Within PBE0, HeO2Si [P-4m2] is found to have a calculated least direct gap of 8.69 eV, a density of 1.68 g/cm³ and an energy above competing phases of 202 meV/atom. Fe2Li3O5 [C2/m] was studied in r2SCAN+U, where its density equals 4.02 g/cm³ and its energy above competing phases equals 25 meV/atom. Within r2SCAN+U, CaEuHN [R3m] is found to have an energy of the trivalent state above the divalent one of 0.50 eV per ion and a shrinkage in volume from the divalent to the trivalent state of 7.4 %. Cs2RhCl4F2 [I4/mmm] was studied in r2SCAN+rVV10, where its density equals 3.80 g/cm³, its energy above competing phases equals 33 meV/atom and its cohesive energy equals 3.45 eV/atom. Fe2HIr [P-3m1] was studied in DFT-r2SCAN, where its volume equals 10.1 Å³/atom. barium borate (BaB2O4) [P212121] (start: r²SCAN) was studied in G₀W₀@r2SCAN, where its least direct gap by G0W0 from r2SCAN equals 8.23 eV and its excess of the least direct gap over the band gap by G0W0 from r2SCAN equals 0.12 eV. Cu2GeSeTe2 [Cc] was studied in r2SCAN+rVV10, where its magnetic moment equals 0.00 μB/atom. Within r2SCAN+rVV10, FI3Th [C2/m] is found to have a volume of 32.6 Å³/atom. Measurements on BaGd2PdO5 (P4/mbm) find a volume of 14.25 Å³/atom (diffraction). Within DFT-r2SCAN, BaGd2PdO5 [P4/mbm] is found to have a volume of 14.3 Å³/atom. Within DFT-r2SCAN, IrO4Rh [Cmm2] (remark: the magnetic order is undecided) is found to have a magnetic moment of 0.06 μB/atom. Within r2SCANh, HfO4Ta [C2/m] is found to have a volume of 12.1 Å³/atom. Within DFT-r2SCAN, AsIrMn [P21/m] is found to have a volume of 15.9 Å³/atom.